Computed values

compound & space group & case & functional & remark & result & experiment \\
\hline
Hf₂Ti₂BiSb & I4mm & - & WC & - & near-Fermi-level density of states (DOS, window half-width ≈ 0.2 eV) 0.636 states/eV per atom & - \\
Cu₅Zn₂Al & I4/mmm & - & r2SCAN+SOC & - & heat of formation -0.1 eV per atom & - \\
palladium diselenide & Pa3̄ & under uniaxial strain of +1% in the [010] direction & DFT-PBEsol & - & average volume per atom 19 Å³ per atom & unstrained PdSe2 (Pbca): volume 21.20 Å³/atom (diffraction) \\
Ni₃Te₄ & R3̄m & - & PBEsol+DMFT & - & largest persistent d-electron local moment in the paramagnet 0.064 μB; max. d-shell μ_inst 1.006 μB; ratio of the quasiparticle effective mass to the band mass 1.193 & - \\
WCr₂PtC & P4/mmm & (001) biaxial strain, ε = +0.5% & r2SCAN+rVV10 & - & total magnetic moment per atom 0.0 μB per atom & - \\
In₄AlAs₅ & Cm & (100) biaxial strain, ε = +0.75% & DFT-r2SCAN & - & E_strain 1.091 meV/atom; average in-plane stress (tensile positive) 0.867 GPa & - \\
Mg2HgO3 & C2/m & - & DFT-HSE06 & - & computed minimum direct energy gap 1.156 eV & - \\
Al₂TaN₃O & Immm & - & BEEF-vdW & - & near-Fermi-level density of states (DOS, window half-width ≈ 0.2 eV) 0.280 states/eV per atom & - \\
Hf₄MoN₄ & I4/m & - & rVV10 & - & computed band gap 0.0 eV & - \\
Hg2Ge2As3P & C2 & - & DFT-r2SCAN & doubtful & average Hg-site bond length (4 nearest neighbors) 2.624 Å & - \\
PdAgSn4 & P4/mmm & - & PET-OMAD-S (machine-learned potential) & - & elastic constant C44 5.96 GPa; Poisson's ratio (Hill) 0.441; isotropic aggregate V_P 3.176 km/s; polycrystalline transverse sound velocity 1.035 km/s; elastic-constant Debye temperature T_D 122.4 K & - \\
V₂Ir₃Zn & P4/mmm & - & PET-OMat-S (machine-learned potential) & - & shear modulus (VRH average) 99.24 GPa; Young's modulus E in the Hill approximation 259.5 GPa; elastic constant C11 376.2 GPa; elastic constant C12 130.8 GPa; elastic constant C13 173.6 GPa; elastic constant C33 312.8 GPa & - \\
SnMoS2Se2 & C2/m & - & r2SCAN+rVV10 & - & average volume per atom 23 Å³ per atom & - \\
AuPTe & Cm & -2.4% uniaxial strain along [010] & MGGAC & - & near-Fermi-level density of states (DOS, window half-width ≈ 0.2 eV) 0.253 states/eV per atom & - \\
Fe₂Co₃Zn & P3̄m1 & - & DFT-PBEsol & - & average volume per atom 11 Å³ per atom & - \\
Gd3Ag3Si2Ge & P-62m & - & DFT-PBEsol & - & total magnetic moment per atom 2.3 μB per atom & - \\
MgCd4STe4 & I-4m2 & - & DFT-r2SCAN & - & bulk elastic modulus 43 GPa & - \\
MgInH₅ & Immm & - & AM05 & doubtful: it includes the strain energy of another functional's geometry & heat of formation 0.2 eV per atom & - \\
Pb4Sb6S13 & P1 & at 1.5 GPa & DFT-HSE06 & - & computed band gap 1.4 eV & - \\
C₃H₆N₆O₅ & P2₁/c & under 1.5 GPa pressure & DD-r2SCANH & - & computed minimum direct energy gap 4.715 eV & - \\
Au4Si2TeSe5 & Cm & - & OFR2 & doubtful: the gap is so narrow that the bands may be crossed or inverted & computed minimum direct energy gap 0.074 eV & - \\
Mg2CrTaN4 & P2/m & +1.5% uniaxial strain along [100], other dimensions held & DFT-r2SCAN & - & largest local magnetic moment (spin contribution) 2.748 μB; E_strain 2.999 meV/atom; σ_uniaxial (tensile > 0) 6.672 GPa & - \\
Ta₄AuC₂As & P6̄m2 & (0001) biaxial strain, ε = +1.6% & DFT-PBEsol & - & average volume per atom 15 Å³ per atom & - \\
Zr₃Ti₃C₂N₄ & Pmm2 & under uniaxial strain of +1.2% in the [010] direction & DFT-PBEsol & - & near-Fermi-level density of states (DOS, window half-width ≈ 0.4 eV) 0.334 states/eV per atom; E_strain 2.399 meV/atom; σ_uniaxial (tensile > 0) 5.755 GPa & - \\